| formula | symmetry | case | expt. | method | remark | result |
|---|---|---|---|---|---|---|
| Ti6TeSe3 | Amm2 | - | - | r2SCAN+D3(BJ) | - | average volume per atom 19.2 Å³ per atom |
| TiPtZn intermetallic | Cmcm | lattice parameters set to HfPtZn values | - | PBEsol | - | computed E_g 0.00 eV |
| GaBiS3 (gallium bismuth sulfide) | P21/m | - | - | vdW-DF3-opt1 | doubtful: it relaxed to a cell whose proportions differ from the given one's by over 8% | enthalpy of formation -0.54 eV per atom |
| Ba2Ni2In intermetallic | R-3m | under an applied pressure of 2 GPa | - | r²SCAN | - | average volume per atom 30.5 Å³ per atom |
| Nb2ZrTiS4Se4 | C2/m | - | - | HSE06+D3(BJ) | - | average volume per atom 19.8 Å³ per atom |
| HfTiMoZn intermetallic | F-43m | - | - | MS1 | - | electronic density of states near the Fermi level (within about 0.2 eV) 0.892 states/eV per atom; ⟨v_F⟩ 3.250 10⁵ m/s |
| HfRh2Cu intermetallic | P4/mmm | - | - | LDA | - | average volume per atom 14.0 Å³ per atom |
| LuScTa2O8 (lutetium scandium tantalum oxide) | I-4m2 | - | - | r²SCAN | without LO-TO splitting | top zone-centre optical mode 963 cm-1 |
| YRuPO | P4/nmm | - | - | r²SCAN | - | electronic density of states near the Fermi level (within about 0.2 eV) 0.286 states/eV per atom |
| ScInSe2 (scandium indium selenide) | P63/mmc | (0001) biaxial strain, ε_∥ = +2%, ε_⊥ = 0 | - | optB88-vdW | - | computed E_g 0.27 eV |
| Au4BrCl3 | Amm2 | - | - | LDA | - | computed lowest direct band-gap energy E_dir 0.762 eV |
| SnGe3C8 | P3m1 | - | - | r²SCAN | - | calculated density 5.629 g/cm3; mean nearest-neighbour (NN) spacing 1.791 angstrom; a 3.114 angstrom; lattice parameter c 15.20 angstrom; average distance from the C site to its 4 nearest neighbors 1.877 angstrom |
| InGa5NPBi4 | Pmm2 | - | - | MACE-MPA-0 (machine-learned potential) | - | isotropic shear modulus μ (Hill approximation) 18.64 GPa; polycrystalline Young's modulus (Hill) 49.47 GPa; ν (Hill average) 0.327; polycrystalline longitudinal sound velocity 3.230 km s⁻¹; transverse acoustic velocity v_T in polycrystalline form 1.637 km s⁻¹; Debye temperature from elastic wave velocities 182.7 K |
| LaPd2Au | R-3m | - | - | PBEsol | - | Debye temperature from elastic wave velocities 183.9 K |
| TlSe-type TlInTe2 | I4/mcm | - | volume 32.38 Å³/atom (diffraction) | r²SCAN | - | average volume per atom 34.1 Å³ per atom |
| MnFe2Pt3 | P2/m | - | - | optB88-vdW | not the ground state | electronic density of states near the Fermi level (within about 0.2 eV) 0.757 states/eV per atom; DOS spin polarization near E_F -10.08 %; maximum local spin moment 3.432 μ_B |
| BaCaZnP2 | Cmc21 | - | - | PET-OMat-S (machine-learned potential) | - | enthalpy of formation -0.98 eV per atom |
| Hf2Ge (hafnium germanide) | I4/mcm | uniaxial [110] strain of +1%, laterally clamped | - | LDA | - | electronic density of states near the Fermi level (within about 0.2 eV) 0.394 states/eV per atom; E(ε) − E(0) 1.471 meV/atom; stress along the uniaxial loading direction (positive for tension) 2.595 GPa |
| SiBiSe3 | P-31m | - | - | r2SCAN+D3(BJ) | - | average volume per atom 27.5 Å³ per atom |
| L12 TiAl3 | - | - | TiAl3 (I4/mmm): bulk modulus 97 GPa (ultrasonic pulse echo) | PBEsol | - | bulk modulus B_0 112 GPa |
| GaAlN2 | R3m | +1% biaxial strain in the (0001) plane | - | B3LYP | - | computed E_g 4.38 eV |
| SiSSe | P21/c | - | - | LDA | - | computed E_g 2.39 eV |
| Mo2RuRh3Si2 (molybdenum ruthenium rhodium silicide) | I4mm | - | - | PBEsol | - | enthalpy of formation -0.52 eV per atom |
| Co3Pt6NiPd2 intermetallic | P-1 | - | - | LDA | - | magnetization M 0.73 μB/atom |